Calculated properties

formula & symmetry & method & net magnetic moment [μB/atom] & measured \\
\hline
MnGaGe & I4/mmm & HSE06 & 1.03 & MnGaGe (P4/nmm): saturation moment per atom = 0.5533 μB (4.2 K, saturation magnetization) \\